Simulation summary

formula & space group & case & theory & calculated smallest valence-to-conduction band gap at the same k-point [eV] & measured \\
\hline
tetragonal zircon BiVO$_{4}$ & I4$_{1}$/amd, no. 141 & - & mTASK & 3.456 & - \\
NaCaP & P$\bar{6}$2m, no. 189 & - & r²SCAN & 1.738 & - \\
BaMg$_{2}$Sb$_{2}$ & I4/mmm, no. 139 & - & GGA-PBEsol & 0.443 & - \\
KNaNb2O6 & Pm & - & r²SCAN & 2.813 & - \\
CsSr$_{2}$O$_{6}$I & R$\bar{3}$, no. 148 & - & HSE & 4.581 & - \\
chalcopyrite AgAlSe$_{2}$ & - & P = 0.5 GPa & PBEsol+D3(BJ) & 1.176 & AgAlSe2 (I-42d) at ambient pressure: band gap = 2.7 eV (powder, diffuse reflectance) \\
ordered Hf$_{0.2}$Zr$_{0.8}$S$_{2}$ & C2/m, no. 12 & - & r²SCAN+rVV10+SOC & 1.302 & - \\
LiZrPdIn & F$\bar{4}$3m, no. 216 & - & DD-RSH-CAM & 1.040 & - \\
Ga$_{3}$AlN$_{3}$P & R3m, no. 160 & biaxially strained by -1% in the (0001) plane & M05 & 1.691 & - \\
GeSi$_{2}$ & I4$_{1}$/amd, no. 141 & [100] axis strained uniaxially by +1% & HSE & 0.983 & - \\
SrPdH$_{4}$ & Immm, no. 71 & - & evGW0@PBEsol & 3.252 & - \\
Al$_{6}$PAs$_{5}$ & C222, no. 21 & biaxially strained by +1.5% in the (001) plane & r²SCAN & 1.632 & - \\